SCAN run on Ga3In2N6Sc [Cm] finished: hole effective mass m_h* harmonically averaged over directions = 0.497 mₑ
GGA-PBEsol run on GaInMgO4 [R3m] finished: ρ = 5.542 g cm⁻³, mean nearest-neighbour distance = 1.988 angstrom, mean interatomic distance between magnesium and its 4 nearest neighbouring atoms = 1.984 angstrom
r²SCAN run on Sr2NiMoO6 [I4/m], N substituting for O (4-fold site), 8.33% N finished: unit-cell parameter a = 5.512 angstrom, c-axis lattice parameter = 7.916 angstrom, ⟨d_NN⟩ (dopant site, 2-fold coordination) = 1.832 angstrom, relative variation of the volume per atom = -1.035 %
GGA-PBE run on hexagonal LiO [P63/mmc] finished: unit-cell parameter a = 3.159 angstrom, c-axis lattice parameter = 7.679 angstrom, ρ = 2.296 g cm⁻³, mean nearest-neighbour distance = 1.808 angstrom, average O nearest-neighbor distance = 1.549 angstrom [lab value: a = 3.183, c = 7.726 Å (diffraction), density 2.363 g/cm³ (hexagonal)]